First-principles data

HSE06+D3(BJ) predicts that Nb2TaTe6H3 (No. 8) has a cell volume per atom of 19 Å^3/atom.
DFT-HSE06 gives WO3 (tungsten oxide) (No. 113) a cell volume per atom of 14 Å^3/atom. In the lab, WO3 (P21/c) shows a volume of 13.22 Å³/atom (diffraction).
r2SCAN+rVV10 predicts that intermetallic Fe2CoPtNi2 (No. 99) has a cell volume per atom of 12 Å^3/atom.
SevenNet-0 (machine-learned potential) predicts that In2SbGaAlAs5 (Cm) (+3% uniaxial strain along [001]) has a cell volume per atom of 28 Å^3/atom.
optPBE-vdW predicts that In4GaAsSb4 (Imm2) has a cell volume per atom of 34 Å^3/atom.
DFT-r2SCAN predicts that Ga2Cu2STe3 (No. 5) has a cell volume per atom of 25 Å^3/atom.
SOGGA predicts that Ta4AsP3 (No. 8) has a cell volume per atom of 16 Å^3/atom.
DFT-PBEsol predicts that La2AlSi2 (Immm) has a cell volume per atom of 23 Å^3/atom.
SevenNet-0 (machine-learned potential) predicts that intermetallic GdMnCo4 (No. 216) (remark: not the ground state) has a cell volume per atom of 14 Å^3/atom.
DFT (LDA) predicts that Ga3InBSb5 (No. 160) has a cell volume per atom of 27 Å^3/atom.
r2SCAN+SOC predicts that Ta2HfGe2Si4 (No. 21) has a cell volume per atom of 15 Å^3/atom.
DFT-r2SCAN gives Cu3InC (copper indium carbide) (No. 221) a cell volume per atom of 13 Å^3/atom.
PET-OMat-S (machine-learned potential) predicts that PbGe4S2Se3 (No. 160) has a cell volume per atom of 24 Å^3/atom.
mBEEF gives intermetallic ScRhGa (No. 187) a cell volume per atom of 17 Å^3/atom.
DFT-PBEsol predicts that LiCdAs (lithium cadmium arsenide) (No. 186) has a cell volume per atom of 20 Å^3/atom.
DFT-HSE06 predicts that ScZrN (P-6m2) has a cell volume per atom of 16 Å^3/atom.
DFT-r2SCAN gives YTiB4 (Pmmm) (1 + 1 superlattice) a cell volume per atom of 10 Å^3/atom.
DFT-PBEsol predicts that InGaAl2N4 (indium gallium aluminum nitride) (No. 111) (at 2.5 GPa) has a cell volume per atom of 12 Å^3/atom.
DFT (LDA) predicts that TiWS2Se2 (No. 160) has a cell volume per atom of 18 Å^3/atom.
DFT (LDA) predicts that KLiZnTe2 (potassium lithium zinc telluride) (No. 119) has a cell volume per atom of 26 Å^3/atom.
DFT-r2SCAN predicts that MnCo3Al2 (P4/mmm) has a cell volume per atom of 12 Å^3/atom.
DFT-PBEsol gives intermetallic BaCa3Pb8 (No. 155) a cell volume per atom of 36 Å^3/atom.
optB86b-vdW gives intermetallic TiAuZnSn (No. 47) a cell volume per atom of 17 Å^3/atom.
DFT-HSE06 predicts that BaMnCoP2 (barium manganese cobalt phosphide) (No. 119) has a cell volume per atom of 18 Å^3/atom.